Cu3GaSe3 [Cm]
functional: HSE06 hybrid DFT
calculated band gap E$_{g}$: 0.2 eV

ReTc3 [Pm-3n]
functional: DFT (PBEsol)
calculated band gap E$_{g}$: 0.0 eV

Al$_{2}$Ga$_{2}$AuCu [P4mm]
functional: r2SCAN meta-GGA
calculated band gap E$_{g}$: 0.0 eV

V2P [Amm2]
functional: r2SCAN meta-GGA
calculated band gap E$_{g}$: 0.0 eV

Zr(HPO4)F2 [C2/m]
functional: HSE06 hybrid DFT
calculated band gap E$_{g}$: 6.5 eV

In$_{2}$CuLiTe$_{4}$ [I$\bar{4}$]
functional: HSE06 hybrid DFT
calculated band gap E$_{g}$: 1.6 eV

Rb$_{2}$Se$_{2}$O$_{7}$ [P1]
functional: HSE06 hybrid DFT
calculated band gap E$_{g}$: 5.4 eV

MnNH [P4/nmm]
functional: HSE06 hybrid DFT
calculated band gap E$_{g}$: 2.2 eV

Ti$_{2}$CaO$_{4}$ [Pnma]
functional: r2SCAN+U
calculated band gap E$_{g}$: 1.3 eV

Fe$_{5}$O$_{8}$ [P4$_{3}$2$_{1}$2]
functional: HSE06 hybrid DFT
calculated band gap E$_{g}$: 1.6 eV

Ba5Ru2O10 [P63/mmc]
functional: r2SCAN meta-GGA
calculated band gap E$_{g}$: 1.3 eV

C$_{16}$TeS$_{2}$ [P1]
functional: r2SCAN+rVV10
calculated band gap E$_{g}$: 0.2 eV

Mo$_{2}$TaN$_{5}$ [Pca2$_{1}$]
functional: r2SCAN meta-GGA
calculated band gap E$_{g}$: 0.6 eV

Sc$_{6}$Ge [P6$_{3}$/m]
functional: r2SCAN meta-GGA
calculated band gap E$_{g}$: 0.0 eV

ordered FeGa$_{1.5}$Al$_{2.5}$ [C2]
functional: r2SCAN meta-GGA
calculated band gap E$_{g}$: 0.0 eV

ZrSr$_{2}$Se$_{4}$ [P2$_{1}$/c]
functional: r2SCAN+rVV10
calculated band gap E$_{g}$: 1.5 eV

Ruddlesden-Popper Sr2TiO4 [I4/mmm]
functional: PBE0
calculated band gap E$_{g}$: 4.3 eV
experimental value: band gap = 3.5 eV (powder, UV-Vis against BaSO4)

MnInO(AsO4) [P-1]
functional: r2SCAN+U+rVV10
calculated band gap E$_{g}$: 1.3 eV

FePtInO5 [P1]
functional: r2SCAN+U
calculated band gap E$_{g}$: 1.7 eV

Zn$_{2}$PN$_{3}$ [P6$_{3}$mc]
functional: HSE06 hybrid DFT
calculated band gap E$_{g}$: 3.5 eV
experimental value: Zn2PN3 (Cmc21): band gap = 3.8 eV (powder, 295 K, diffuse reflectance)

WCu3 [Fm-3m]
functional: r2SCAN meta-GGA
calculated band gap E$_{g}$: 0.0 eV

CdGdRbSe$_{3}$ [Cmcm]
functional: r2SCAN+rVV10
calculated band gap E$_{g}$: 2.5 eV

Al$_{2}$CuAgS$_{4}$ [Pc]
functional: HSE06 hybrid DFT
calculated band gap E$_{g}$: 3.0 eV

Co$_{2}$FeHf [P4/mmm]
functional: r2SCAN meta-GGA
calculated band gap E$_{g}$: 0.0 eV

Ba4P2S [I-42d]
functional: HSE06 hybrid DFT
calculated band gap E$_{g}$: 1.9 eV

In$_{3}$ScO$_{6}$ [P6/mmm]
functional: r2SCAN meta-GGA
calculated band gap E$_{g}$: 1.5 eV

Pt2Au2ZrO5 [Pm]
functional: r2SCAN meta-GGA
calculated band gap E$_{g}$: 0.0 eV

CuSiO$_{3}$ [Pmc2$_{1}$]
functional: r2SCAN+U
calculated band gap E$_{g}$: 2.3 eV
experimental value: CuSiO3 (dehydrated dioptase, R-3): band gap = 3.52 eV (powder, 300 K, UV-VIS reflectance)

SiAsS [P-1]
functional: HSE06 hybrid DFT
calculated band gap E$_{g}$: 1.9 eV

YNbPd2Se5 [Pmm2]
functional: r2SCAN+rVV10
calculated band gap E$_{g}$: 0.0 eV

MoLa$_{3}$As$_{5}$ [P1]
functional: r2SCAN+rVV10
calculated band gap E$_{g}$: 0.0 eV

BiGaO3 [Pcca]
functional: HSE06 hybrid DFT
calculated band gap E$_{g}$: 3.1 eV